First-principles data

1. SnHfS4(110) slab (space group Imma), 5.1-Å-thick slab: PBE0@PBE electron affinity 4.09 eV
2. ordered MgSn0.5Ge0.5O3 (space group R3): DFT-PBEsol bulk modulus 181 GPa
3. ordered Ga0.6Al0.4As0.8Sb0.2 (space group Imm2): DFT-PBE bulk modulus 59 GPa
4. beta-quartz GeO2: DFT-PBEsol density 3.526 g/cm³, lattice constant a 5.381 Å; vs expt.: GeO2 (tetragonal, P42/mnm): density = 6.239 g/cm³ (298 K)
5. Cu2InAlO4 (space group P-6m2): DFT-HSE06 theoretical widest gap near the Fermi level 1.891 eV, theoretical gap between filled and empty levels 1.891 eV
6. Sb2SeTe2 (space group R3m): HSE06@PBE theoretical band gap 0.23 eV; vs expt.: Sb2SeTe2 (alloy, R-3m): band gap = 0.24 eV (300 K, infrared transmission)
7. Al5As3Sb2 (space group R3m): DFT-PBE density 3.841 g/cm³, mean distance to the nearest neighbour 2.523 Å, lattice constant a 4.191 Å, lattice constant c 51.43 Å, mean distance from Al to its 4 nearest neighbours 2.570 Å
8. WGe2(001) slab (space group I4/mmm), 12.3-Å-thick slab: DFT-PBEsol work function 4.54 eV